Simulation summary

| Compound | Space group | Case | Method | Remark | Result | measured |
|---|---|---|---|---|---|---|
| Ti2In | #139 | Pb dopant on an In site, 1/9 substitution | HSE | - | mean density of states in a window of roughly ±0.4 eV centred on EF 0.580 states/eV per atom | - |
| RbTlS(110) surface | #12 | thickness t = 8.4 Å | r²SCAN | doubtful: it includes the strain energy of another functional's geometry | surface energy 0.2 J m-2 | - |
| AgInP2Se6 | #163 | freestanding sheet, 2 layers thick | HISS | - | computed band gap Eg 2.1 eV | - |
| La3CuSnS7 | #173 | Ag dopant on a Cu site, 1/4 substitution | r²SCAN | - | a 10.38 Å; lattice parameter c 6.107 Å; mean dopant-site bond length (CN = 3) 2.450 Å; relative change in volume per atom 0.323 % | - |
| AgIn4(110) surface | #87 | thickness t = 4.9 Å | r²SCAN | doubtful: the k-mesh, or the interpolation on it, may be too coarse | mean density of states in a window of roughly ±0.2 eV centred on EF 0.293 states/eV per atom | - |
| Zn2In3 | - | (100)-oriented film, around 11 angstroms thick, outermost indium swapped out for aluminum | EV93 | - | E_vac − EF 3.9 eV | - |
| Cs2Al2P2S | #12 | neutral P-on-S antisite, 35-atom supercell, elemental reference states | DFT-LDA | doubtful: it includes the strain energy of another functional's geometry | E_f 2.8 eV | - |
| BaSrSi | Pnma | (100) surface, 8.4 Å film | r²SCAN+SOC | doubtful: it includes the strain energy of another functional's geometry | surface energy 0.5 J m-2 | - |
| Ti2MnPd9 | #123 | - | r²SCAN | - | a 3.894 Å; lattice parameter c 11.72 Å | - |
| AuAg5(10-10) surface | #189 | thickness t = 12.9 Å | GAM | doubtful: it includes the strain energy of another functional's geometry | surface energy 0.7 J m-2 | - |
| Ca2Zn3GaGe4 | C222 | Si substituting for Ge (site 1 of 3), 1 in 12 | HSE | - | mean density of states in a window of roughly ±0.4 eV centred on EF 0.177 states/eV per atom | - |
| trivanadium tetrasulfide | #12 | - | MACE-MPA-0 (machine-learned potential) | - | atomic volume 15 Å³ per atom | volume 15.62 Å³/atom (diffraction) |
| Sn2Ge5Si9 | P1 | neutral Sn vacancy (next to 1 Ge and 3 Si), 32-atom cell | HSE | - | computed occupied-unoccupied gap 0.000 eV | - |
| ordered Sc2CuGa0.5Al0.5 | #166 | - | r²SCAN+SOC | - | mean density of states in a window of roughly ±0.4 eV centred on EF 0.630 states/eV per atom | - |
| palladium metaarsenate(11-20) surface | #162 | thickness t = 4.9 Å | GGA-PBEsol | - | ionization potential (IP) 7.4 eV | - |
| In2B2As3Sb(010) surface | #8 | thickness t = 9.3 Å | GGA-PBEsol | - | electron affinity 4.4 eV | - |
| Fe3C | P6322 | neutral O interstitial, 24-atom cell, from the pure elements | MS-B86bl | doubtful: it includes the strain energy of another functional's geometry | E_f -0.2 eV | - |
| Sc6As3Sb2Bi | #12 | - | HSE | - | mean density of states in a window of roughly ±0.4 eV centred on EF 0.123 states/eV per atom | - |
| TiSiSb(100) surface | #129 | thickness t = 5.4 Å | GGA-PBEsol | - | mean density of states in a window of roughly ±0.2 eV centred on EF 0.842 states/eV per atom | - |
| monoclinic europium(II) iodide | - | - | GGA-PBEsol | - | a 7.430 Å; length of lattice vector b 8.106 Å; lattice parameter c 7.770 Å; theoretical density 5.820 g/cm³; mean nearest-neighbour (NN) spacing 3.227 Å; conventional unit-cell parameter β 98.24 degrees | a = 7.64, b = 8.26, c = 7.88 Å (X-ray diffraction, on the paper's own axes), density 5.5 g/cm³ (monoclinic, 298 K) |
| Pd3Ag2Al | #12 | neutral Ag-site vacancy (site 2 of 3), 36-atom supercell, elemental reference states | DFT-LDA | doubtful: it includes the strain energy of another functional's geometry | E_f 1.3 eV | - |
| MoRu7(11-20) surface | #187 | thickness t = 6.8 Å | r²SCAN | - | mean density of states in a window of roughly ±0.2 eV centred on EF 1.280 states/eV per atom | - |
| Sc4RuZnGa2 | R-3m | - | BEEF-vdW | - | mean density of states in a window of roughly ±0.2 eV centred on EF 0.501 states/eV per atom | - |
| Cs2TlCl5(100) surface | #107 | thickness t = 19.3 Å | HISS+SOC | - | computed band gap Eg 4.1 eV | - |